Computed values

1. NdNiO2 in P4/mmm: r²SCAN (remark: 4f moments left out) maximum on-site magnetic moment 0.98 Bohr magnetons, magnetic polarization J 0.00 T, magnitude of the spin polarisation P at the Fermi energy 0.00 %, energy by which FM order is favored over the best competing order -65 meV per magnetic atom
2. Bi6ZrO12 in R-3: r2SCAN+rVV10 (remark: the magnetic order is undecided) maximum on-site magnetic moment 0.15 Bohr magnetons, magnetic polarization J 0.08 T, magnitude of the spin polarisation P at the Fermi energy 57 %, energy by which FM order is favored over the best competing order 3 meV per magnetic atom
3. Fe8Co2Ge in C2/m: r²SCAN maximum on-site magnetic moment 2.86 Bohr magnetons, magnetic polarization J 2.24 T, magnitude of the spin polarisation P at the Fermi energy 34 %, energy by which FM order is favored over the best competing order 62 meV per magnetic atom
4. VMo2O6 in P42/mnm: r²SCAN maximum on-site magnetic moment 1.14 Bohr magnetons, magnetic polarization J 0.00 T, energy by which FM order is favored over the best competing order -21 meV per magnetic atom
5. Fe8Si in C2/m: r²SCAN maximum on-site magnetic moment 2.84 Bohr magnetons, magnetic polarization J 2.27 T, magnitude of the spin polarisation P at the Fermi energy 13 %, energy by which FM order is favored over the best competing order 85 meV per magnetic atom
6. SrCuF4 in I4/mcm: r2SCAN+U maximum on-site magnetic moment 0.79 Bohr magnetons, magnetic polarization J 0.00 T, energy by which FM order is favored over the best competing order -1 meV per magnetic atom
7. La3ZnO6 in Cmc21: r²SCAN maximum on-site magnetic moment 0.46 Bohr magnetons, magnetic polarization J 0.07 T, magnitude of the spin polarisation P at the Fermi energy 96 %, energy by which FM order is favored over the best competing order 4 meV per magnetic atom
8. calcite-type FeBO3 in R-3c: r2SCAN+rVV10 maximum on-site magnetic moment 3.93 Bohr magnetons, magnetic polarization J 0.00 T, energy by which FM order is favored over the best competing order -170 meV per magnetic atom; vs expt.: ordered moment 4.7 μB (for Fe, at 77 K), saturation magnetisation 0.0115 T (300 K, weak ferromagnetic moment)
9. Ca5Ga2Bi in I4/mcm: r²SCAN maximum on-site magnetic moment 0.10 Bohr magnetons, magnetic polarization J 0.05 T, magnitude of the spin polarisation P at the Fermi energy 56 %
10. Ca3VO6 in Cmc21: r²SCAN maximum on-site magnetic moment 0.42 Bohr magnetons, magnetic polarization J 0.00 T, energy by which FM order is favored over the best competing order -20 meV per magnetic atom
11. Ba8In2Ga in P-1: r²SCAN maximum on-site magnetic moment 0.26 Bohr magnetons, magnetic polarization J 0.02 T, magnitude of the spin polarisation P at the Fermi energy 99 %, energy by which FM order is favored over the best competing order 9 meV per magnetic atom
12. BiMoO4 in Pnna: r²SCAN (remark: the magnetic order is undecided) maximum on-site magnetic moment 0.48 Bohr magnetons, magnetic polarization J 0.13 T, energy by which FM order is favored over the best competing order 3 meV per magnetic atom